Task: estimate the vdW-DF-cx result for Zr₂TaTiSi₄ [Pm, No. 6] ((1+1) SL).
Answer: cell volume per atom 16.2 Å^3/atom

Q: What does PET-MAD-S 1.6 (machine-learned potential) give for ZrTaGe₂Si₂ [P2, No. 3] ((2+2) SL)?
A: The cell volume per atom is 16.2 Å^3/atom.

Task: estimate the PET-OMAD-S (machine-learned potential) result for ZrNbC2 [P4/mmm].
Answer: cell volume per atom 11.8 Å^3/atom

Q: What does DFT-r2SCAN give for ordered Y₃Al₀.₅Ga₀.₅C [Fm-3m, No. 225] ((1+1) SL)?
A: The cell volume per atom is 23.1 Å^3/atom.

Task: estimate the DFT-PBE result for MnFe₂Co [P-6m2, No. 187] (remark: doubtful).
Answer: cell volume per atom 10.7 Å^3/atom

Task: estimate the DFT-PBEsol result for ordered Sn₀.₅Si₀.₅O₂ [F-43m, No. 216].
Answer: cell volume per atom 22.4 Å^3/atom

Q: What does MS2 give for CsSnI₂Br perovskite [P4/mmm, No. 123]?
A: The cell volume per atom is 45.0 Å^3/atom.

Task: estimate the SevenNet-0 (machine-learned potential) result for RbLaHfZrO₆ [Cm, No. 8] ((1+1) SL).
Answer: cell volume per atom 14.6 Å^3/atom

Q: What does SevenNet-0 (machine-learned potential) give for Cu₆GaSn [P-3m1, No. 164] ((2+2) SL)?
A: The cell volume per atom is 13.5 Å^3/atom.

Q: What does SevenNet-l3i5 (machine-learned potential) give for cubic perovskite CsHgF₃?
A: The cell volume per atom is 20.3 Å^3/atom.
Experimentally, it has a volume of 19.09 Å³/atom (diffraction).

Task: estimate the PET-OMat-S (machine-learned potential) result for FeCoPtNi [P4/mmm].
Answer: cell volume per atom 12.4 Å^3/atom

Q: What does DFT-PBEsol give for cubic SrZrO3 [Pm-3m]?
A: The cell volume per atom is 14.1 Å^3/atom.
Experimentally, SrZrO3 (Pnma) has a volume of 13.79 Å³/atom (diffraction).